Computed values

compound	symmetry	theory	volume [Å³ per atom]	experiment
ordered Sn0.375Ge0.5Si0.125	P-43m, no. 215	r2SCAN+rVV10	26	-
Sn5As6	R-3m, no. 166	DFT-r2SCAN	24	-
Y2NaS3	P63/mmc, no. 194	DFT-r2SCAN	22	-
Ru2TaGd	Fm-3m, no. 225	DFT-r2SCAN	17	-
NiCs2As2	Cmcm, no. 63	DFT-r2SCAN	32	-
WO5Se	P21/m, no. 11	r2SCAN+D4	14	-
Zn2PrN2	P-3m1, no. 164	DFT-PBEsol	13	-
Zn2GeSiAs4	I-4, no. 82	DFT-r2SCAN	22	-
CuOs5V3Ge	R3m, no. 160	DFT-r2SCAN	13	-
wurtzite BeS	P63mc	DFT-r2SCAN	14	-
YCI	C2/m	r2SCAN+D4	25	volume = 24.03 Å³/atom (diffraction)
PdCdLa2O6	P21/c, no. 14	DFT-HSE06	13	-
Ni2CoH4	P4/mmm, no. 123	DFT-r2SCAN	6	-
Ga3RbS5	P21/c, no. 14	r2SCAN+rVV10	25	-
CuGeSiP3	Cm	DFT-HSE06	19	-
ordered BeTe0.25S0.75	I-42m, no. 121	r2SCAN+rVV10	16	-